Simulation summary

TPSSh gives Sc2MnTeO8 (Cmmm) (spins alternating (001) planes) a maximum spin magnetic moment on a single atom of 2.856 μB and a median optical transition energy of 7.352 eV.
HSE06 predicts that CsYMnCl₆ (P-31c) has a maximum spin magnetic moment on a single atom of 4.585 μB and an energy relative to the ordered P312 structure of -0.053 meV per atom.
HSE06 gives HfCr₂TiN₂ (Pm) (+2.25% shear, axes [100] and [010]) (remark: doubtful) a maximum spin magnetic moment on a single atom of 1.981 μB.
HSE06 gives V2Nb2O7 (C2/m) (on the lattice of V2Ti2O7) a maximum spin magnetic moment on a single atom of 2.194 μB.
MGGAC gives MgCr2O4 (Fd-3m) (remark: not the ground state) a maximum spin magnetic moment on a single atom of 2.888 μB. Measurements on it find an ordered moment of 2.63 μB (for Cr, 4.2 K).
HSE06 predicts that BaMoPO6 (P-31c) (on the lattice of BaMoAsO6) has a maximum spin magnetic moment on a single atom of 0.864 μB.
HSE06 gives NbMoTi₂O₈ (C222) a maximum spin magnetic moment on a single atom of 2.427 μB.
PBEsol predicts that Sr₃Cr₂O₈ (R-3m) (+0.75% uniaxial strain parallel to [0001]) (remark: doubtful: differences from other cells or methods may come from unequal k-meshes, smearings or other settings) has a maximum spin magnetic moment on a single atom of 0.720 μB.
r2SCAN gives CaNi₂O₄ (P2/c) a maximum spin magnetic moment on a single atom of 0.880 μB.
PBEsol gives RbCuMnTe₂ (I-4m2) (+1.2% uniaxial strain parallel to [001]) a maximum spin magnetic moment on a single atom of 4.073 μB, a strain energy per atom of 0.319 meV per atom and a uniaxial normal stress (compression negative) of 0.347 GPa.
HSEsol predicts that Sm2O2Se (P-3m1) has a maximum spin magnetic moment on a single atom of 4.885 μB.
PBEsol predicts that Na₂US₃ (C2/m) has a maximum spin magnetic moment on a single atom of 1.784 μB.
r2SCAN gives U2RuGa8 (P4/mmm) (+2.4% uniaxial strain along [001], other dimensions held) (remark: not the ground state; doubtful) a maximum spin magnetic moment on a single atom of 2.329 μB, a strain energy per atom of 5.126 meV per atom and a uniaxial normal stress (compression negative) of 3.871 GPa.
HSE06 gives CoFCl (P2₁/m) (up-up-down-down spin configuration) a maximum spin magnetic moment on a single atom of 2.697 μB and an energy referenced to the solution from a parallel initial spin alignment of -4.379 meV per Co atom.
HSEsol predicts that Ta₂ReS₄Se₂ (P3m1) has a maximum spin magnetic moment on a single atom of 0.649 μB.
r²SCAN-L gives Cr4SnS8 (F-43m) (spins parallel) a maximum spin magnetic moment on a single atom of 2.927 μB.
PBE+U predicts that Tl₂Co₂Ga₂O₉ (Pbam) has a maximum spin magnetic moment on a single atom of 0.040 μB.
PBEsol+SOC predicts that SrV₁₀O₁₅ (Cmce) (+3% uniaxial strain parallel to [010]) has a maximum spin magnetic moment on a single atom of 1.390 μB and a maximum magnitude of the site-projected orbital moment of 0.036 μB.
PBEsol+SOC predicts that MgV₂O₄ (I4₁/amd) has a maximum spin magnetic moment on a single atom of 1.580 μB and a maximum magnitude of the site-projected orbital moment of 0.052 μB. When it is measured, the ordered moment is 0.7 μB (for V, neutron diffraction).
r2SCAN gives LiOsBi₂O₆ (R3) a maximum spin magnetic moment on a single atom of 2.071 μB.
r²SCAN+rVV10 gives CdMoF6 (R-3) (+1.6% biaxial strain in the (0001) plane) a maximum spin magnetic moment on a single atom of 1.278 μB, a strain energy per atom of 0.687 meV per atom and a direction-averaged in-plane stress σ_ip (positive for tension) of 0.466 GPa.
WC gives VTe (Cmcm) (-1.2% uniaxial strain along [100]) a maximum spin magnetic moment on a single atom of 1.877 μB.
PBEsol predicts that murdochite-type Mg₆MnO₈ (+1% uniaxial strain parallel to [001]) has a maximum spin magnetic moment on a single atom of 2.751 μB, a MAE per atom (> 0 for easy axis) of 0.000 meV per atom, a uniaxial magnetocrystalline anisotropy constant K_u (positive for easy axis) of 0.000 MJ/m³, a strain energy per atom of 0.602 meV per atom and a uniaxial normal stress (compression negative) of 2.235 GPa.
PBEsol+U+SOC predicts that RbRuF6 (R-3m) has a maximum spin magnetic moment on a single atom of 2.056 μB and a maximum magnitude of the site-projected orbital moment of 0.037 μB.